Calculated properties

Task: estimate the HSE06 result for NaCuS (P63/mmc).
Answer: theoretical maximum bandgap in the neighbourhood of the Fermi energy 1.478 eV and theoretical HOMO-LUMO gap 1.478 eV

Q: What does r2SCAN give for substitutional indium on the thallium site in TlBi2Cl7 (P-1) (sublattice concentration 1/4)?
A: The theoretical maximum bandgap in the neighbourhood of the Fermi energy is 3.107 eV and the theoretical HOMO-LUMO gap is 3.107 eV.

Task: estimate the HSE06 result for a neutral Te vacancy in Cd4S3Te (P-4m2) (32-atom cell).
Answer: theoretical maximum bandgap in the neighbourhood of the Fermi energy 1.579 eV and theoretical HOMO-LUMO gap 1.579 eV

Q: What does OFR2 give for substitutional rhenium on the calcium site in CaGe2O5 (P-1) (sublattice concentration 1/4)?
A: The theoretical maximum bandgap in the neighbourhood of the Fermi energy is 1.579 eV and the theoretical HOMO-LUMO gap is 0.000 eV.

Q: What does MN15 give for a neutral rubidium-site vacancy (site 1 of 2) in RbSbS2 (P-1) (simulation box of 32 atoms) (remark: doubtful)?
A: The theoretical maximum bandgap in the neighbourhood of the Fermi energy is 2.271 eV.

Q: What does r²SCAN+rVV10 give for substitutional cadmium on the tin site (6-fold site) in Sn3O4 (tritin tetroxide) (P21/c) (sublattice concentration 1/12)?
A: The theoretical maximum bandgap in the neighbourhood of the Fermi energy is 1.444 eV and the theoretical HOMO-LUMO gap is 0.000 eV.
Experimentally, Sn3O4 (P21/c) has a band gap of 2.46 eV (powder, nanostructure, UV-vis diffuse reflectance).

Q: What does HSE06 give for substitutional hafnium on the indium site in CdIn2O4 (cadmium indate) (I41/amd) (sublattice concentration 1/8)?
A: The theoretical maximum bandgap in the neighbourhood of the Fermi energy is 2.371 eV and the theoretical HOMO-LUMO gap is 0.000 eV.

Q: What does LDA give for a neutral N vacancy (next to 1 B) in AlBN2 (P3m1) (36-atom cell)?
A: The theoretical maximum bandgap in the neighbourhood of the Fermi energy is 2.822 eV and the theoretical HOMO-LUMO gap is 0.344 eV.

Q: What does r²SCANh give for Mg2PdO4 (Cmmm)?
A: The theoretical maximum bandgap in the neighbourhood of the Fermi energy is 3.026 eV and the theoretical HOMO-LUMO gap is 3.026 eV.

Task: estimate the TASK result for Al2CO (I-42d).
Answer: theoretical maximum bandgap in the neighbourhood of the Fermi energy 2.766 eV and theoretical HOMO-LUMO gap 2.766 eV

Task: estimate the DD-r²SCANH+SOC result for InAl7PAs7 (Cm).
Answer: theoretical maximum bandgap in the neighbourhood of the Fermi energy 2.163 eV and theoretical HOMO-LUMO gap 2.163 eV

Task: estimate the optB88-vdW result for Ga2Al3P4Sb (Imm2).
Answer: theoretical maximum bandgap in the neighbourhood of the Fermi energy 0.889 eV and theoretical HOMO-LUMO gap 0.889 eV